Task: estimate the r2SCAN+D3(BJ) result for an As-for-Se substitution (next to 3 Sn) in trigonal HfSnS₂Se₂ (P3m1) (1 in 8).
Answer: length of lattice vector a 3.696 Å, lattice parameter c 12.37 Å, average of the 3 shortest interatomic distances from the doping site 2.710 Å and change in cell volume per atom -0.110 %

Q: What does r2SCAN give for a Cd-for-Al substitution (site 1 of 2) in C14 ZrAl₂ (1 in 24)?
A: The length of lattice vector a is 5.289 Å, the lattice parameter c is 8.760 Å, the average of the 6 shortest interatomic distances from the doping site is 2.681 Å and the change in cell volume per atom is 0.751 %.

Task: estimate the r2SCAN result for MnP-type WP.
Answer: length of lattice vector a 5.739 Å, b lattice parameter 3.269 Å, lattice parameter c 6.206 Å, calculated density 12.25 g/cm^3, average nearest-neighbor distance ⟨d_NN⟩ 2.461 Å and shortest interatomic distance d_min 2.461 Å
In experiments on WP (Pnma), a = 5.732, b = 3.249, c = 6.225 Å (single crystal, 120 K, single-crystal XRD, on the paper's own axes) and the density is 12.3 g/cm³ (MnP-type).

Task: estimate the PBEsol result for a La-for-Sr substitution in cubic BaSrTiSnO₆ (F-43m) (1 in 4).
Answer: length of lattice vector a 8.054 Å, average of the 12 shortest interatomic distances from the doping site 2.791 Å and change in cell volume per atom 0.471 %

Q: What does LDA give for a sheet of Bi2SSeTe?
A: The length of lattice vector a is 4.100 Å, the b lattice parameter is 7.102 Å, the average nearest-neighbor distance ⟨d_NN⟩ is 2.900 Å, the distance between the outermost atomic planes is 6.856 Å and the average bond length from Bi to its 6 closest atoms is 2.924 Å.

Task: estimate the PBEsol result for a Cl-for-S substitution (site 2 of 3) in a sheet of W₂MoS₃Se₃ (1 in 9).
Answer: length of lattice vector a 3.217 Å, b lattice parameter 16.62 Å, distance between the outermost atomic planes 3.435 Å, average of the 3 shortest interatomic distances from the doping site 2.524 Å and relative change in area per atom 0.173 %

Task: estimate the PBEsol result for a Bi-for-Mg substitution in trigonal MgCdZnO₃ (P3m1) (under -1% of biaxial strain in the (0001) plane, 1 in 4).
Answer: length of lattice vector a 3.068 Å, lattice parameter c 8.119 Å, average of the 6 shortest interatomic distances from the doping site 2.291 Å and change in cell volume per atom 4.603 %

Task: estimate the rev-vdW-DF2 result for rhombohedral GeS (R3m).
Answer: length of lattice vector a 3.796 Å, lattice parameter c 9.871 Å, calculated density 4.234 g/cm^3, average nearest-neighbor distance ⟨d_NN⟩ 2.556 Å and average bond length from S to its 3 closest atoms 2.556 Å
In experiments on GeS (amorphous), the density is 3.31 g/cm³.

Q: What does PBEsol give for a Pb-for-Bi substitution in rhombohedral AlBiFe₂O₆ (R3) (1 in 4)?
A: The length of lattice vector a is 5.169 Å, the lattice parameter c is 13.97 Å, the average of the 6 shortest interatomic distances from the doping site is 2.501 Å and the change in cell volume per atom is -0.362 %.

Q: What does PBE give for hexagonal RbScO₂ (P6₃/mmc)?
A: The length of lattice vector a is 3.279 Å, the lattice parameter c is 12.87 Å, the calculated density is 4.504 g/cm^3, the average nearest-neighbor distance ⟨d_NN⟩ is 2.348 Å and the shortest interatomic distance d_min is 2.179 Å.
As measured, RbScO2 (P63/mmc) has a = 3.251, c = 12.786 Å (diffraction).

Q: What does r2SCAN give for trigonal ordered Cd₀.₇₅Zn₀.₂₅Se₀.₅Te₀.₅ (P3m1)?
A: The length of lattice vector a is 4.398 Å and the lattice parameter c is 14.51 Å.

Task: estimate the PBEsol result for zinc blende InAs (F-43m).
Answer: length of lattice vector a 6.087 Å
Experimentally, it has a = 6.059 Å (zincblende).

Q: What does PBEsol give for orthorhombic PdNiSi₂ (Pmn2₁)?
A: The length of lattice vector a is 3.390 Å, the b lattice parameter is 5.366 Å and the lattice parameter c is 5.823 Å.

Task: estimate the r2SCAN result for V substituting for Cr in W2MoCrN4 (P-3m1) (1 in 4) (remark: doubtful).
Answer: length of lattice vector a 2.851 Å, lattice parameter c 11.16 Å, average of the 6 shortest interatomic distances from the doping site 2.132 Å and change in cell volume per atom 1.796 %

Q: What does rVV10 give for Mg substituting for Sb (site 1 of 2) in GeSb2S4 (R3m) (1 in 8)?
A: The length of lattice vector a is 3.887 Å, the lattice parameter c is 38.29 Å, the average of the 6 shortest interatomic distances from the doping site is 2.684 Å and the change in cell volume per atom is -1.732 %.

Task: estimate the PBE result for AuBe5-type ZrNi₅.
Answer: length of lattice vector a 6.707 Å
When ZrNi5 (F-43m) is measured, a = 6.708 Å (powder, X-ray diffraction).